Fe₂Ge₃ (P4̄c2); DFT (r2SCAN); spin moment of iron 1.88 Bohr magnetons
vacancy-ordered double perovskite Br₆Cs₂Sn (Fm3̄m); r²SCAN0; computed smallest valence-to-conduction band separation at the same k-point 3.60 eV
melilite-type CdGe₂OS₆Sr₂; BEEF-vdW; heat of formation -1.3 eV/atom
palladosilicide (Pd₂Si); SCAN; compressional wave velocity v_p 5.37 km/s; shear sound velocity 2.36 km/s; Debye temperature T_D 320 K; vs observed: Debye temperature 337 K (calorimetric, low-temperature specific heat)
ScOs2 (P63/mmc); DFT (r2SCAN); magnetization M 0.0 μB per atom
Mg2Si (Fm-3m); DFT (r2SCAN) (remark: of the electrons alone, at long wavelengths); n 3.57; birefringence 0.000; vs observed: refractive index 4 (at 550 nm, approximate value)
hcp Tc; DFT (r2SCAN); Debye temperature T_D 465 K; vs observed: Debye temperature 411 K (A3)
KSb5S8 (Pc), on the r2SCAN+rVV10 structure; DD-RSH-CAM with r²SCAN's spin-orbit coupling; computed bandgap energy 2.3 eV; vs observed: optical gap 1.82 eV (crystalline)
MnGeP2 (I-42d); vdW-DF-cx; heat of formation -0.1 eV/atom
D024 Pd₃Ti; optB86b-vdW; heat of formation -0.7 eV/atom; vs observed: formation enthalpy -260 kJ/mol (powder, direct synthesis calorimetry)
V4O7 (P-1); r²SCANh; unit-cell edge length a 5.534 angstrom; b lattice parameter 6.826 angstrom; unit-cell edge length c 6.940 angstrom; lattice angle α 63.33 deg; crystallographic angle β 71.56 deg; unit cell angle ∠(a, b) 76.50 deg; vs observed: a = 5.504 Å (four-circle X-ray diffraction, on the paper's own axes)
AlZr₃ (Pm3̄m); DFT-PBEsol; magnetization M 0.0 μB per atom
CdCsSe₃Sm (Cmcm), based on the r²SCAN-rVV10 crystal structure; G0W0@PBE (remark: 4f levels left out); computed smallest valence-to-conduction band separation at the same k-point 3.34 eV; vs observed: band gap 2.45 eV (single crystal, (001) face)
InCl3 (C2/m); rev-vdW-DF2; heat of formation -1.3 eV/atom; vs observed: formation enthalpy -537 kJ/mol (298 K)
C40 NbSi2 (P6222); MACE-MPA-0 (a learned potential that was trained on PBE), at its own relaxed structure and not DFT's; heat of formation -0.6 eV/atom; vs observed: formation enthalpy -138.1 kJ/mol (hexagonal, 298 K)
CaNO₂Ta (Pmc2₁); r²SCANh; computed bandgap energy 2.7 eV; vs observed: CaNO2Ta (perovskite, Pnma): band gap 2.4 eV